{"formula": "CdGeN2", "sg": "R3m", "xc": "SevenNet-l3i5 (machine-learned potential)", "remark": "without LO-TO splitting", "highest-frequency Γ mode without LO–TO splitting [1/cm]": 746}
{"formula": "tetragonal zirconium(IV) oxide", "measured": "band gap = 5.8 eV (tetragonal)", "xc": "DFT-PBEsol", "computed electronic band gap [eV]": 4.00}
{"formula": "β-gallium sesquioxide(100) surface", "sg": "C2/m", "case": "6.0 Å thick", "xc": "DFT-PBEsol", "average nearest-neighbor distance [Å]": 1.864, "extent of the slab's atomic coordinates along the surface normal [Å]": 4.096, "minimum interatomic distance [Å]": 1.849}
{"formula": "ordered Hf0.5Zr0.5Si", "sg": "P21/m", "xc": "DFT-PBE", "electronic DOS in a window of about ±0.2 eV centered on the Fermi energy [states/eV per atom]": 0.253}
{"formula": "ordered MgS0.5Se0.5", "sg": "P3m1", "case": "chlorine substituting for selenium (Cl_{Se}) (site 1 of 2), 1 of 8 replaced", "xc": "DFT-PBE", "cell parameter a [Å]": 4.146, "unit-cell edge length c [Å]": 13.53, "avg. dopant–NN distance (4 neighbors) [Å]": 2.656, "ΔV_atom/V_atom [%]": 1.045}
{"formula": "NbZr2CN2(010) surface", "sg": "Imm2", "case": "9.0 Å thick", "xc": "DFT-r2SCAN", "remark": "doubtful", "electronic DOS in a window of about ±0.2 eV centered on the Fermi energy [states/eV per atom]": 0.345}
{"formula": "ordered Cd0.5Hg0.5Te", "sg": "P-4m2", "xc": "DFT-PBE", "cell parameter a [Å]": 4.707, "unit-cell edge length c [Å]": 6.631}
{"formula": "W3GeSi5(100) surface", "sg": "Fmm2", "case": "9.1 Å thick", "xc": "DFT-PBE", "electronic DOS in a window of about ±0.2 eV centered on the Fermi energy [states/eV per atom]": 0.543}
{"formula": "cubic caesium tin iodide", "measured": "CsSnI3 (Pnma): volume = 43.59 Å³/atom (300 K, diffraction)", "xc": "PET-MAD-S 1.6 (machine-learned potential)", "atomic volume [Å^3/atom]": 48.2}
{"formula": "ordered Si0.375Ge0.625", "sg": "P-43m", "xc": "GFN1-xTB (tight binding)", "polycrystalline shear wave velocity [km/s]": 3.088, "Debye temperature (elastic) [K]": 358.1}
{"formula": "TiO2(B)", "sg": "C2/m", "case": "(110) surface, 10.7 Å film", "measured": "TiO2 (rutile, P42/mnm): mean surface energy = 2.2 J/m² (calorimetry)", "xc": "RPBE", "remark": "doubtful: it includes the strain energy of another functional's geometry", "specific surface energy [J/m²]": 0.41}
{"formula": "AlCu2Co2", "sg": "I4/mmm", "xc": "DFT-PBE", "atomic volume [Å^3/atom]": 11.6}
{"formula": "LiNO2(100) surface", "sg": "Imm2", "case": "9.9 Å thick", "xc": "DFT-PBEsol", "electron affinity (EA) [eV]": 3.82}
{"formula": "C54 titanium digermanide(100) surface", "case": "8.7 Å thick", "xc": "DFT-PBEsol", "specific surface energy [J/m²]": 1.77}
{"formula": "rock-salt TiN", "sg": "Fm-3m", "case": "(001) surface, 10.5 Å film", "measured": "TiN (Fm-3m): work function = 4.6 eV", "xc": "DFT-PBE", "work function [eV]": 2.87}
{"formula": "ordered Sb2Se0.5Te2.5", "sg": "P2/m", "xc": "MACE-MPA-0+D3(BJ) (machine-learned potential)", "remark": "without LO-TO splitting", "highest-frequency Γ mode without LO–TO splitting [1/cm]": 177}
{"formula": "Ga6Se3Te2S", "case": "neutral selenium vacancy defect (Vac_{Se}) (site 2 of 2) in a sheet, cell size N_atoms = 36", "xc": "DFT-PBEsol", "remark": "doubtful", "electron affinity (EA) [eV]": 4.72}
{"formula": "rock salt gallium monotelluride", "xc": "PBE+D3", "electronic DOS in a window of about ±0.4 eV centered on the Fermi energy [states/eV per atom]": 0.351}
{"formula": "niobium(IV) selenide (NbSe2)", "sg": "P63/mmc", "case": "2D form, 1 ML", "xc": "DFT (LDA)", "electronic DOS in a window of about ±0.2 eV centered on the Fermi energy [states/eV per atom]": 0.889}
{"formula": "rock-salt CaSe", "sg": "Fm-3m", "case": "Cu substituting for Ca, 1 in 16", "measured": "undoped CaSe (NaCl type, Fm-3m): band gap = 3.85 eV (single crystal, 2 K, indirect, X conduction band to Gamma valence band)", "xc": "DFT-PBEsol", "computed widest band gap in the vicinity of the Fermi level [eV]": 1.781, "computed ε(lowest unoccupied) − ε(highest occupied) [eV]": 0.000}
{"formula": "SiO2", "sg": "C2", "measured": "SiO2 (phase not stated): band gap = 8.95 eV", "xc": "DFT-PBEsol", "computed widest band gap in the vicinity of the Fermi level [eV]": 5.664, "computed ε(lowest unoccupied) − ε(highest occupied) [eV]": 5.664}
{"formula": "dicadmium stannate (Cd2SnO4)", "case": "(010)-oriented film, approximately 10 Å thick, with Zn on the outermost Cd sites", "xc": "DFT-PBEsol", "computed electronic band gap [eV]": 1.03}
{"formula": "silver monoiodide (AgI)", "sg": "I-4m2", "case": "tellurium substituting for iodine (Te_{I}), 1-in-16 doping, with +3% equibiaxial strain parallel to (001)", "measured": "undoped AgI (phase not stated): band gap = 2.8 eV (direct)", "xc": "DFT-PBE", "computed widest band gap in the vicinity of the Fermi level [eV]": 1.089, "computed ε(lowest unoccupied) − ε(highest occupied) [eV]": 0.000}
{"formula": "Ga2Na2Si3GeO12", "sg": "P1", "xc": "HSE06@PBE", "computed electronic band gap [eV]": 5.79}